Task: estimate the TASK result for CO<sub>2</sub> (No. 136) (external pressure of 4 GPa).
Answer: calculated smallest direct gap 9.244 eV

Q: What does hybrid DFT (HSE06) give for ordered Sn0.5Ge0.5Se0.125S0.125Te0.75 (Pm, monoclinic) (+2% biaxial strain parallel to (001), zero out-of-plane strain)?
A: The calculated smallest direct gap is 0.758 eV, the energy relative to the unstrained cell is 6.863 meV/atom and the mean in-plane stress, positive in tension is 1.923 GPa.

Q: What does HSE06+D3 give for IF<sub>5</sub> (No. 36)?
A: The calculated smallest direct gap is 6.640 eV.

Q: What does HSE06+D3 give for C<sub>6</sub>H<sub>8</sub>I<sub>4</sub>Hg<sub>2</sub>N<sub>2</sub> (No. 2) (external pressure of 4 GPa)?
A: The calculated smallest direct gap is 2.708 eV.

Task: estimate the r²SCAN+D3(BJ) result for C<sub>12</sub>H<sub>4</sub>Cl<sub>4</sub>S<sub>4</sub> (No. 14) (external pressure of 2 GPa).
Answer: calculated smallest direct gap 2.387 eV

In the lab, WS2 (R3m) shows a smallest direct gap of 2.06 eV (3R, 77 K, A exciton transition energy, exciton binding not added).
Task: estimate the vdW-DF2 result for 3R-WS<sub>2</sub> (No. 160).
Answer: calculated smallest direct gap 1.563 eV

Task: estimate the DFT-PBEsol result for BaLuCuS<sub>3</sub> (No. 63).
Answer: calculated smallest direct gap 1.229 eV

Task: estimate the hybrid DFT (HSE06) result for tetragonal SrWO<sub>4</sub>.
Answer: calculated smallest direct gap 6.086 eV

Q: What does hybrid DFT (HSE06) give for GaAl4BP6 (P3m1)?
A: The calculated smallest direct gap is 1.690 eV and the hole mass (harmonic mean over directions) is 0.365 m_e.

Experiment gives InGaO3 (β-Ga2O3 type, C2/m) a band gap of 3.3 eV (approximate).
Q: What does hybrid DFT (HSE06) give for InGaO<sub>3</sub> II?
A: The calculated smallest direct gap is 3.527 eV.

Q: What does hybrid DFT (HSE06) give for C<sub>7</sub>H<sub>10</sub>Se<sub>5</sub> (No. 1)?
A: The calculated smallest direct gap is 2.460 eV and the hole mass (harmonic mean over directions) is 1.857 m_e.

Q: What does rMS-RPBEl give for Ac<sub>2</sub>SiI<sub>2</sub> (No. 164) (+1% (0001) biaxial strain)?
A: The calculated smallest direct gap is 0.558 eV.

Task: estimate the HSE06+D3 result for C<sub>6</sub>H<sub>18</sub>N<sub>8</sub>O<sub>6</sub>S<sub>2</sub> (No. 2) (-3.6% (001) biaxial strain).
Answer: calculated smallest direct gap 4.256 eV, energy relative to the unstrained cell 3.588 meV/atom and mean in-plane stress, positive in tension -1.498 GPa

Q: What does hybrid DFT (HSE06) give for KLiCdO<sub>2</sub> (No. 12)?
A: The calculated smallest direct gap is 2.667 eV.

Q: What does GLLB-SC give for Ca<sub>2</sub>Si<sub>3</sub>O<sub>8</sub> (No. 12) (+1% (001) biaxial strain)?
A: The calculated smallest direct gap is 8.446 eV.

Task: estimate the hybrid DFT (HSE06) result for CsKAu<sub>2</sub>Cl<sub>8</sub> (No. 5).
Answer: calculated smallest direct gap 3.399 eV

When SiO2 (P42/mnm) is measured, the optical gap is 8.75 eV (single crystal, 290 K, optical absorption threshold).
Q: What does DFT-PBEsol give for α-cristobalite SiO<sub>2</sub> (No. 92)?
A: The calculated smallest direct gap is 5.551 eV.

As measured, LiTaO3 (R3c) has a smallest direct gap of 4.9 eV (298 K).
Q: What does GW (G₀W₀@PBEsol) give for ferroelectric LiTaO3 (R3c)?
A: The calculated smallest direct gap is 5.431 eV.

Task: estimate the AM05 result for TiSnO4 (I-4m2).
Answer: calculated smallest direct gap 2.655 eV

Q: What does GW (G₀W₀@HSE06) give for Ga<sub>7</sub>P<sub>6</sub>Sb (No. 8)?
A: The calculated smallest direct gap is 1.754 eV.

Q: What does vdW-DF2 give for BaSrLi<sub>2</sub>S<sub>2</sub>F<sub>2</sub> (No. 99)?
A: The calculated smallest direct gap is 3.541 eV.

Task: estimate the hybrid DFT (HSE06) result for CdSiSbAs (No. 24).
Answer: calculated smallest direct gap 0.811 eV

In experiments on unstrained WO3 (P21/c), the smallest direct gap is 3.5 eV (direct optical gap, photoelectrochemical).
Task: estimate the hybrid DFT (HSE06) result for α-WO<sub>3</sub> (No. 129) (strained +2.25% in shear between [100] and [001]).
Answer: calculated smallest direct gap 1.730 eV, energy relative to the unstrained cell 1.385 meV/atom and shear stress 1.412 GPa

Task: estimate the hybrid DFT (HSE06) result for HfZr<sub>2</sub>Pt<sub>4</sub>Bi<sub>4</sub> (No. 121) (strained +3.38% in shear between [100] and [001]) (remark: doubtful: two programs disagree under PBEsol).
Answer: calculated smallest direct gap 1.054 eV

Q: What does revM06 give for MgCd<sub>3</sub>Zn<sub>2</sub>S<sub>6</sub> (No. 156) (-3% (11-20) biaxial strain)?
A: The calculated smallest direct gap is 3.976 eV.

Task: estimate the MN12-SX result for ZnCN<sub>2</sub> (No. 166).
Answer: calculated smallest direct gap 4.401 eV

Task: estimate the HSEsol result for Hg<sub>3</sub>Zn<sub>3</sub>SSe<sub>5</sub> (No. 156) (at the lattice parameters of Hg<sub>3</sub>Cd<sub>3</sub>SSe<sub>5</sub>).
Answer: calculated smallest direct gap 0.317 eV

When Ar (Fm-3m) is measured, the band gap is 14.16 eV (solid, 4.2 K, exciton absorption series limit).
Q: What does GLLB-SC give for fcc Ar (No. 225)?
A: The calculated smallest direct gap is 15.39 eV.

Q: What does HSE06+D3(BJ) give for W2S3Se (R3m) (-3.6% biaxial strain in the (0001) plane)?
A: The calculated smallest direct gap is 2.626 eV.

Task: estimate the hybrid DFT (HSE06) result for Pb3Sn2MgS6 (C2/m).
Answer: calculated smallest direct gap 0.585 eV and hole mass (harmonic mean over directions) 0.142 m_e

Q: What does ωB97X give for CaSc<sub>2</sub>O<sub>4</sub> (No. 62)?
A: The calculated smallest direct gap is 10.47 eV.

Q: What does AM05 give for AgNaIn<sub>2</sub>Te<sub>4</sub> (No. 82)?
A: The calculated smallest direct gap is 0.700 eV.